GGA-PBE predicts that Y3Zr2Si3 (space group P63/mcm) has an atomic volume of 22.1 Å³ per atom.
GGA-PBE gives Na3BiO4 (space group P2/c) an atomic volume of 13.7 Å³ per atom. In the lab, it shows a volume of 13.08 Å³/atom (diffraction).
GGA-PBE gives K2AgVS4 (space group Fddd) an atomic volume of 27.4 Å³ per atom. Experiment gives it a volume of 26.18 Å³/atom (diffraction).
r2SCAN+rVV10 predicts that CoSeI (space group Pmmn) has an atomic volume of 23.9 Å³ per atom.